r2SCAN+rVV10 run on MoTaRhO7 (C2221, No. 20), spin polarization neglected finished: volume = 11 Å³/atom
r2SCAN run on rocksalt aluminium nitride finished: volume = 8 Å³/atom [experiment: AlN (P63mc): volume 10.43 Å³/atom (diffraction)]
r2SCAN run on Co2La3C3 (P1, No. 1) finished: volume = 19 Å³/atom
r2SCAN+U run on NiGe2O5 (P-1, No. 2) finished: volume = 10 Å³/atom
r2SCAN+U+rVV10 run on GaCo2BiO5 (Pca21, No. 29) finished: volume = 14 Å³/atom
r2SCAN+rVV10 run on PbTlOF (P4/nmm, No. 129) finished: volume = 21 Å³/atom
r2SCAN run on rock-salt CrN (Fm-3m), no spin finished: volume = 8 Å³/atom [experiment: CrN (Fm-3m): volume 8.92 Å³/atom (diffraction)]
r2SCAN+rVV10 run on SnAl2ZnO5 (C2/m, No. 12) finished: volume = 11 Å³/atom
r2SCAN+rVV10 run on Mo3As5 (C2/m, No. 12) finished: volume = 18 Å³/atom
r2SCAN+rVV10 run on LaMg2GaO5 (P-1) finished: volume = 12 Å³/atom
r2SCAN+rVV10 run on aluminium sulphide (R3m, No. 160), spin polarization neglected finished: volume = 20 Å³/atom
r2SCAN run on Zn3CuO3 (Pm, No. 6) finished: volume = 12 Å³/atom
r2SCAN run on Sc3LaO6 (P21/c, No. 14) finished: volume = 13 Å³/atom
r2SCAN+rVV10 run on RhInSb2 (P1) finished: volume = 24 Å³/atom
r2SCAN run on PtMn2N (I-4m2, No. 119) finished: volume = 13 Å³/atom
PBEsol run on Zn2MnNb3C (Fd-3m, No. 227) finished: volume = 14 Å³/atom
r2SCAN run on ScZn2LiS4 (P3m1, No. 156) finished: volume = 20 Å³/atom
r2SCAN run on Ru2Li2BAs2 (I4/mmm, No. 139) finished: volume = 15 Å³/atom
r2SCAN run on Mo3C2H (P-6m2, No. 187) finished: volume = 10 Å³/atom
r2SCAN run on AgMoBaP3 (P2, No. 3) finished: volume = 21 Å³/atom
r2SCAN run on W3In (Cmcm) finished: volume = 19 Å³/atom
r2SCAN+rVV10 run on TaNb2Te5 (C2/m) finished: volume = 26 Å³/atom
r2SCAN+rVV10 run on LaVS4 (P21/c) finished: volume = 24 Å³/atom
r2SCAN+rVV10 run on TiZn2Te4 (P2, No. 3) finished: volume = 28 Å³/atom